DFT results

- CdHgSTe [P2]: PET-OMat-S (machine-learned potential) arithmetic mean of the Voigt and Reuss shear moduli 13.14 GPa, polycrystalline Young's modulus (Hill) 34.10 GPa, Poisson's ratio ν$_{H}$ in the Hill approximation 0.298, polycrystalline longitudinal sound velocity 2.566 km/s, polycrystalline transverse sound velocity 1.377 km/s, Θ$_{D}$ (elastic) 150.2 K
- S$_{2}$W, nanosheet, -2% in-plane biaxial strain: DFT-PBE lowest q = 0 optical phonon frequency ν$_{opt}$ (minus sign if imaginary) 287.3 1/cm
- Ge$_{3}$Hf$_{2}$N$_{8}$Zr [P1], in the Hf$_{2}$ZrSi$_{3}$N$_{8}$ lattice: r2SCAN+D3(BJ)-ATM electron band mass 1.19 m₀
- Ta10Ge5Si [Fmm2], +2.4% biaxial strain in the (001) plane, other dimensions held: MACE-MPA-0 (machine-learned potential) strain energy E$_{s}$ 29.69 meV per atom, average in-plane stress (tensile positive) 11.15 GPa
- Se [P3121], -0.8% biaxial strain in the (0001) plane: PBE+D3 cell volume per atom 25 Å³/atom; vs measured: unstrained Se (P3121): volume = 27.26 Å³/atom (diffraction)
- alpha-quartz SiO2 [P3121], -1.5% biaxial strain in the (0001) plane, other dimensions held: DFT-PBE average nearest-neighbor distance ⟨d$_{NN}$⟩ 1.635 Å, min. O–1NN distance 1.635 Å, first-shell O bond distance (max.) 1.639 Å
- BiGaSnTe$_{4}$ [R3m], in the SnBiSbTe$_{4}$ lattice: DFT-PBEsol density of states within about 0.2 eV of the Fermi energy 0.364 states/eV per atom
- smithsonite (ZnCO3) [R-3c], +1.5% biaxial strain in the (0001) plane: DFT-PBEsol total (electronic + ionic) dielectric constant 11; vs measured: unstrained ZnCO3 (smithsonite, R-3c): static permittivity = 9.5